Q: What does r2SCAN give for BaUO4 [R-3m]?
A: The density ρ is 8.12 g/cc, the energy above the convex hull of competing phases is 79 meV per atom and the E_coh is 6.51 eV per atom.
Measurements on BaUO4 (orthorhombic, Pbcm) find a density of 7.56 g/cm³ (298 K).

Task: estimate the r2SCAN result for TeO2 [P21/c].
Answer: enthalpy of formation -1.05 eV per atom
In the lab, TeO2 (P41212) shows a formation enthalpy of -322.7 kJ/mol.

Q: What does r2SCAN+rVV10 give for TcOCl2·2H2O [I222]?
A: The density ρ is 2.96 g/cc, the energy above the convex hull of competing phases is 58 meV per atom, the E_coh is 3.83 eV per atom and the electronic density of states at the Fermi level N(EF) is 0.25 per eV per atom.

Task: estimate the HSEsol result for cubic RbPbBr3.
Answer: calculated smallest direct gap 2.02 eV, calculated fundamental gap including spin–orbit effects 0.70 eV, density ρ 4.37 g/cc and energy above the convex hull of competing phases 56 meV per atom

Q: What does PBE give for TbCr2Si2 [I4/mmm]?
A: The density ρ is 6.45 g/cc, the energy above the convex hull of competing phases is 57 meV per atom and the electronic density of states at the Fermi level N(EF) is 0.35 per eV per atom.

Q: What does r2SCAN give for Na4Mn4P3N [P4mm]?
A: The maximum local moment m_max is 3.41 μB, the magnetization is 0.00 T and the min(E_non-FM) − EFM is -588 meV per magnetic atom.

Q: What does r2SCAN+U give for Ca2Ni5O12 [P-1]?
A: The average volume per atom is 11.3 Å³/atom.

Q: What does PBE give for YInS2 [R-3m]?
A: The density ρ is 4.28 g/cc, the energy above the convex hull of competing phases is 27 meV per atom and the E_coh is 4.59 eV per atom.

Q: What does an optimally tuned hybrid (PBE-based) give for Ba3GeWO8 [R3m]?
A: The tuned SR EXX fraction is 26.5 % and the second central moment of the Wannier function used in the tuning procedure is 2.47 Å².

Q: What does PBE give for La2Ir3PtSi4 [P-4m2]?
A: The total magnetic moment per atom is 0.00 μB/atom.

Q: What does r2SCAN give for CrMnAs [P4/nmm]?
A: The density ρ is 6.45 g/cc, the E_coh is 3.50 eV per atom and the electronic density of states at the Fermi level N(EF) is 0.656 per eV per atom.

Q: What does r2SCAN+rVV10 give for Ta4C2PO2 [P63/mmc]?
A: The density ρ is 11.98 g/cc, the energy above the convex hull of competing phases is 134 meV per atom, the E_coh is 7.86 eV per atom and the electronic density of states at the Fermi level N(EF) is 0.29 per eV per atom.

Task: estimate the Boltzmann equation in PET-MAD, on a structure that the potential relaxed and DFT didn't result for TlCo3TeO8 [R-3m] (temperature: 300).
Answer: average κL at room temperature (MLIP, BTE) 16.68 W/mK, lattice thermal conductivity along the most conductive direction at room temperature from the Boltzmann transport equation with a machine-learned potential 24.64 W/mK, smallest principal value of the MLIP-based BTE lattice thermal conductivity tensor at room temperature 0.77 W/mK, ratio of largest to smallest principal lattice thermal conductivity at room temperature from the phonon Boltzmann equation with a machine-learnt potential 32.13, isotopically pure mean κL at room temperature (MLIP, BTE) 17.84 W/mK and mean ratio of phonon linewidth to phonon frequency at room temperature from the Boltzmann equation with MLIP force constants 1.1 %

Q: What does PBE give for Cu3PdNbS4 [P-43m]?
A: The total magnetic moment per atom is 0.00 μB/atom.

Task: estimate the r2SCAN result for YPdGe [Imm2].
Answer: total magnetic moment per atom 0.00 μB/atom

Task: estimate the r2SCAN+rVV10 result for Ag2BaGeTe4 [I222].
Answer: modulus of rigidity 12 GPa and Young's modulus (Y) 33 GPa